When hexagonal Rh5Cr (space group No. 189) is calculated with MACE-MPA-0 (machine-learned potential), the compression modulus is 259 GPa.
We ran DFT (r2SCAN) on monoclinic Ga3GdO6 (space group No. 12) and found that its total magnetic moment per atom is 0.70 μB per atom.
We ran DFT (r2SCAN) on tetragonal NiPt6Cr (space group No. 123) and found that its a is 3.877 Å and its lattice constant c is 7.747 Å.
When an arsenic-on-sulfur substitution (next to 3 Cu and 1 Si) in monoclinic Cu2SiS3 (space group No. 8) (1 of 18 replaced) is calculated with DFT (r2SCAN), the a is 6.362 Å, the b lattice parameter is 10.94 Å, the lattice constant c is 6.075 Å, the ⟨d⟩ from the doped site to its 4 NNs is 2.314 Å and the ΔV_atom/V_atom is 1.007 %.
When a sheet of triclinic AlCdCl4 (space group No. 2) (1-layer-thick film) is calculated with DFT (LDA), the conduction-band effective mass is 0.92 mₑ.
We ran mBEEF on monoclinic Tl5Br4I (space group No. 12) (remark: doubtful) and found that its orientationally averaged effective hole mass (harmonic average) is 0.510 mₑ.
We ran EAM (force field) on FeCo4Pd4Pt (space group Pmm2) and found that its v_t (polycrystal) is 2.335 km/s and its elastic-constant Debye temperature T_D is 331.6 K.
We ran DFT (r2SCAN) on the (0001) facet of hexagonal Ru3V (space group No. 194) (6.3-Å-thick slab) and found that its average nearest-neighbor distance is 2.538 Å, its film thickness measured between the outermost atomic centers is 4.127 Å and its min. internuclear distance is 2.471 Å.
We ran DFT-PBEsol on the (110) facet of cubic Al2NiPt (space group No. 225) (8.4-Å-thick slab) and found that its E_surf is 1.47 J m⁻².
When tetragonal Hg3BeS4 (space group No. 121) is calculated with PET-OMat-S (machine-learned potential), the compression modulus is 58 GPa.
When baddeleyite-type TiO2 (space group No. 14) is calculated with DFT (LDA), the calculated direct gap E_g,dir is 2.161 eV. Experimentally, TiO2 (anatase, I41/amd) has a smallest direct gap of 3.98 eV (experiment quoted from earlier work).
When a neutral O vacancy (site 5 of 8) in HfZr3O8 (space group Cm) (36-atom cell) is calculated with DFT (r2SCAN), the calculated largest energy gap near the Fermi level is 3.263 eV and the calculated HOMO-LUMO gap is 1.274 eV.
When the (11-20) facet of trigonal Ni2ScLaSi2 (space group No. 164) (8.2-Å-thick slab) is calculated with DFT-PBEsol, the WF is 3.84 eV.
When a (100) film of CuAuYSi2 (~10 Å thick, outermost Au replaced by Ag) is calculated with DFT-PBEsol, the average nearest-neighbor distance is 2.504 Å, the z_max − z_min of the atomic positions is 8.497 Å and the distance from a substituted site to the nearest host atom in the film is 2.468 Å.
When a niobium-on-scandium substitution (next to 10 In and 2 Sc) in triclinic In7Sc3 (space group No. 2) (1 of 9 replaced) is calculated with DFT-PBEsol, the DOS within ~0.4 eV of E_F is 0.489 states/eV per atom.
When the (100) facet of tetragonal La4SrSe5 (space group No. 139) (8.5-Å-thick slab) is calculated with hybrid DFT (HSE06), the WF is 2.26 eV.
When a gold-on-magnesium substitution in monoclinic Mg2C3 (space group No. 12) (1 of 16 replaced) is calculated with DFT (r2SCAN) (remark: doubtful: a missing or small moment may come from starting with too little spin, or none), the calculated HOMO-LUMO gap is 0.000 eV.
When cubic SrGeS3 (space group No. 221) is calculated with DFT (LDA), the DOS within ~0.4 eV of E_F is 0.500 states/eV per atom.
We ran hybrid DFT (HSE06) on the (10-10) facet of rhombohedral BiMoF6 (space group No. 148) (4.9-Å-thick slab) (remark: doubtful: it includes the strain energy of another functional's geometry) and found that its E_surf is 0.27 J m⁻².
When an arsenic-on-nitrogen substitution in cubic Sn2La6NO (space group No. 225) (1 of 4 replaced) is calculated with WC, the DOS within ~0.4 eV of E_F is 0.793 states/eV per atom.
We ran DFT-PBEsol on a neutral vacancy on the europium sublattice in trigonal Mn2EuAs2 (space group No. 164) (relative to the pure elements, supercell of 30 atoms) and found that its energy of formation is 3.75 eV.
We ran hybrid DFT (HSE06) on rhombohedral GeHfO3 (space group No. 160) and found that its conduction-band effective mass is 0.62 mₑ.
We ran PET-OMat-S (machine-learned potential) on PdCu2Sn2 (space group P-6m2) and found that its lowest optical phonon frequency at Γ (imaginary shown as negative) is 52.02 cm⁻¹.
We ran optPBE-vdW on LiNbO3-type TiMgO3 (space group No. 161) and found that its strong optical absorption onset E_onset at 10 μm⁻¹ is 3.541 eV, its power reflection coefficient at 589 nm is 18.06 %, its optical constant n at 589 nm is 2.478, its imaginary part of the refractive index at 589 nm is 0.000, its optical constant n at 193 nm is 2.288 and its imaginary part of the refractive index at 193 nm is 1.308. In experiments on TiMgO3 (geikielite (hexagonal), R-3), the refractive index is 2.19 (mean index).